{"formula": "MnRu2Ge", "sg": "Fm-3m, cubic", "xc": "revPBE", "unit-cell parameter a [angstrom]": 6.029, "measured": "a = 5.985 Å (powder)"}
{"formula": "A15 IrNb3", "xc": "revPBE+D3", "unit-cell parameter a [angstrom]": 5.080, "measured": "a = 5.135 Å (experimental value quoted from ICSD 640833)"}
{"formula": "tetragonal potassium bifluoride", "xc": "revPBE+D3", "mean atomic volume [Å³ per atom]": 14, "measured": "volume = 13.68 Å³/atom (diffraction)"}
{"formula": "BiTaO4 (bismuth tantalate)", "sg": "Pnna, orthorhombic", "xc": "DFT-LDA", "unit-cell parameter a [angstrom]": 5.596, "cell parameter along the b axis [angstrom]": 11.638, "c lattice constant [angstrom]": 4.921, "measured": "a = 5.638, b = 11.773, c = 4.961 Å (diffraction, on the paper's own axes)"}
{"formula": "Fe2(SeO3)3 (ferric selenite)", "sg": "P63/m, hexagonal", "xc": "HSE06+D3", "remark": "D3 may have made this false", "enthalpy of formation [eV/atom]": -1.1, "measured": "Fe2(SeO3)3 (phase not stated): formation enthalpy = -1706.2 kJ/mol (298 K)"}
{"formula": "cubic strontium titanate", "xc": "r²SCAN+rVV10", "energy required to separate the solid into free neutral atoms [eV/atom]": 6.61}
{"formula": "2-manganese tetraphosphide", "xc": "r²SCAN0", "theoretical minimum vertical gap between the valence and conduction bands [eV]": 2.66, "measured": "MnP4 (monoclinic 8-layer (8L), C2/c): band gap = 0.28 eV (single crystal, thermal gap, twice the resistivity activation energy, resistivity vs temperature)"}
{"formula": "NbS2Cl2", "sg": "C2/m, monoclinic", "xc": "LAK", "enthalpy of formation [eV/atom]": -1.3}
{"formula": "cubic iron germanide", "xc": "AM05", "spin moment per Fe atom [μ_B]": 1.08, "measured": "ordered moment = 1 μB (cubic B20, for Fe, quoted from earlier work)"}
{"formula": "β-RuP4", "sg": "P-1", "case": "on the r2SCAN structure", "xc": "LC-ωPBE", "theoretical minimum vertical gap between the valence and conduction bands [eV]": 6.83, "measured": "band gap = 0.64 eV (h, triclinic, powder, 400 to 550 K, thermal gap, twice the resistivity activation energy, resistivity vs temperature)"}
{"formula": "Cr2SiO4", "sg": "Fddd", "xc": "r²SCAN+rVV10", "mean atomic volume [Å³ per atom]": 11, "measured": "volume = 10.89 Å³/atom (diffraction)"}
{"formula": "B2 RhAl", "sg": "Pm-3m", "xc": "BEEF-vdW", "unit-cell parameter a [angstrom]": 3.009, "measured": "a = 2.98 Å (CsCl type)"}